Task: estimate the r²SCAN+U result for K2V3O8 (space group P4bm).
Answer: calculated band gap Eg 1.68 eV
Experiment gives it an optical gap of 0.5 eV (in the basal plane, ab-plane reflectance with Kramers-Kronig analysis).

Q: What does DFT (r2SCAN) give for Cu(HSeO3)2 (space group P21/c, No. 14)?
A: The calculated band gap Eg is 1.91 eV.

Task: estimate the r²SCAN+rVV10 result for Cu2HgSnTe3Se (space group Cm, No. 8).
Answer: calculated band gap Eg 0.00 eV

Q: What does DFT (r2SCAN) give for Er2Y5Pd2Te2 (space group Imm2, No. 44) (remark: 4f levels left out)?
A: The calculated band gap Eg is 0.00 eV.

Task: estimate the DFT (r2SCAN) result for Bi2PdO4 (space group P4/ncc, No. 130).
Answer: calculated band gap Eg 0.26 eV

Task: estimate the r²SCAN+rVV10 result for Li2Sn(OH)6·2H2O (space group P21/c, No. 14).
Answer: calculated band gap Eg 5.02 eV

Task: estimate the r²SCAN+rVV10 result for W3Te2Se2S2 (space group P3m1, No. 156).
Answer: calculated band gap Eg 0.06 eV

Q: What does DFT (r2SCAN) give for SrIr2O6 (space group P-31m, No. 162)?
A: The calculated band gap Eg is 0.32 eV.